Measurements on BaAl2O4 (P63) find an optical gap of 6.5 eV (roughly, at 10 K, by ultraviolet excitation spectroscopy, on a powder). Within r2SCAN meta-GGA, paraelectric barium monoaluminate (+2.4% (0001) biaxial strain, out-of-plane dimension fixed) is found to have a theoretical E_g (direct) of 4.464 eV. MgCd4Zn3S8 (space group P3m1) was studied in MS-B86bl, where its theoretical E_g (direct) equals 1.714 eV. In the lab, GaAlO3 (alloy, R-3c) shows a band gap of 6.45 eV (film, XPS energy-loss onset). orthorhombic GaAlO₃ (space group Pnma) (lattice parameters set to ScAlO₃ values) was studied in SCAN, where its theoretical E_g (direct) equals 2.786 eV. UBi2O6 (space group P-3m1) was studied in HSE06 hybrid DFT, where its theoretical E_g (direct) equals 3.146 eV and its hole conductivity effective mass (directional harmonic mean) equals 1.335 mₑ. Within HSE06 hybrid DFT, Y4Ta3NbO16 (space group C2) (on the lattice of Sc4Ta3NbO16) is found to have a theoretical E_g (direct) of 5.005 eV. Within HSE06 hybrid DFT, monoclinic MgZn₃W₄O₁₆ (space group C2) is found to have a theoretical E_g (direct) of 4.482 eV. Experiment gives unstrained MgSiO3 (enstatite, Pbca) a band gap of 8.8 eV (300 K, normal-incidence specular reflectance). MgSiO3 post-perovskite (space group Cmcm) (+2.4% uniaxial strain along [100], other dimensions held) was studied in GGA-PBEsol, where its theoretical E_g (direct) equals 4.580 eV. Within evGW0@r2SCAN, monoclinic MgBeSnPbAs₄ (space group C2) (remark: doubtful) is found to have a theoretical E_g (direct) of 0.560 eV. trigonal Ba₆SbP₅ (space group P31m) was studied in r2SCAN+D3(BJ), where its theoretical E_g (direct) equals 0.830 eV. In experiments on TeO2 (P41212), the smallest direct gap is 3.79 eV (alpha-TeO2 (paratellurite), powder, diffuse reflectance spectroscopy). Within HSE12, α-TeO2 (space group P41212) is found to have a theoretical E_g (direct) of 4.555 eV and a median of the optical transition energies of 7.818 eV. Within HSE06 hybrid DFT, monoclinic La₂SSe₂ (space group C2/m) is found to have a theoretical E_g (direct) of 2.749 eV. hexagonal La₃CuSnSe₇ (space group P6₃) was studied in GGA-PBEsol, where its theoretical E_g (direct) equals 1.235 eV. Within GGA-PBEsol, tetragonal Li₂YLuS₄ (space group I4̄m2) is found to have a theoretical E_g (direct) of 1.766 eV. rhombohedral Cd₄MgSTe₄ (space group R3m) was studied in GW (G0W0 from r2SCAN), where its theoretical E_g (direct) equals 1.339 eV. PbSrTi2O6 (space group P4/mmm) (at 6 GPa) was studied in PBEsol0, where its theoretical E_g (direct) equals 4.089 eV. TiSnPtS6 (space group R3) was studied in DFT-LDA, where its theoretical E_g (direct) equals 0.682 eV.